Calculated properties

We ran MS-B86bl on GaAlNiY [Cmc2_1, orthorhombic] and found that its V/N is 18 Å3/atom. When Zn2VSe4 [I-4] (-1.2% biaxial strain in the (001) plane) is calculated with GGA-PBEsol, the V/N is 23 Å3/atom. When Sb2Te3 [Fmm2, orthorhombic] is calculated with r2SCAN+D3(BJ), the V/N is 34 Å3/atom. Experimentally, Sb2Te3 (R-3m) has a volume of 31.97 Å³/atom (302 K, diffraction). We ran r2SCAN+D3(BJ) on CClN [I4mm, tetragonal] (at 3 GPa) and found that its V/N is 18 Å3/atom. Experiment gives CClN (Pmmn) at ambient pressure a volume of 21.63 Å³/atom (diffraction). We ran PET-OMAD-S (machine-learned potential) on PdBr2 [Pa-3, cubic] and found that its V/N is 22 Å3/atom. Measurements on PdBr2 (C2/c) find a volume of 27.39 Å³/atom (diffraction). We ran GGA-PBEsol on Cu3BiS4 [P-43m] and found that its V/N is 20 Å3/atom. We ran WC on alpha-MoB2 [P6/mmm, hexagonal] (-3% biaxial strain in the (11-20) plane) and found that its V/N is 8 Å3/atom. Experimentally, unstrained MoB2 (P6/mmm) has a volume of 8.27 Å³/atom (diffraction). We ran PBEsol+D3 on CsNa2Bi [Fm-3m] and found that its V/N is 33 Å3/atom.